First-principles data

At the HSE12 level, neutral V(Pt) in PtNiPb2O6 [R3] (supercell size: 40 atoms) (remark: not the ground state) shows a net spin moment of the cell of 10.25 μB and a largest spin moment on one atom of 1.790 μB.

At the PET-OMat-S (machine-learned potential) level, neutral Sb(Ga) (site 4 of 5) in InGa5AlSb7 [Cm] (28-atom simulation cell, with respect to the elemental phases) shows a defect formation energy of 1.50 eV.

According to DFT-r2SCAN, neutral V(Au) in Ti3AuN [Pm-3m] (35-atom simulation cell, with respect to the elemental phases) has a defect formation energy of 4.49 eV.

According to r2SCAN+D3(BJ), As(S) (site 2 of 5) in NbW2S5Te [Cm] (6.67% As doping) has a density of states within about 0.4 eV of the Fermi level of 0.435 states/eV per atom.

According to SevenNet-0 (machine-learned potential), SrCaY4O8 [Amm2] has a transverse speed of sound in a polycrystal of 2.827 km/s and an elastic Debye temperature of 384.1 K.

At the HISS level, MoRh4 [C2/m] shows a density of states within about 0.4 eV of the Fermi level of 0.779 states/eV per atom.

When ScZn (Pm-3m) is measured, a = 3.35 Å (diffraction). At the DFT-r2SCAN level, B2 ScZn [Pm-3m] shows a lattice constant a of 3.331 Å, a density of 4.957 g/cm³, a mean distance to the nearest neighbour of 2.885 Å and a shortest distance between two atoms of 2.885 Å.

At the DFT-PBEsol level, Bi(Si) (9-fold site) in LaNi6Si4 [P-6m2] (1 in every 12 substituted) shows a density of states within about 0.4 eV of the Fermi level of 0.582 states/eV per atom.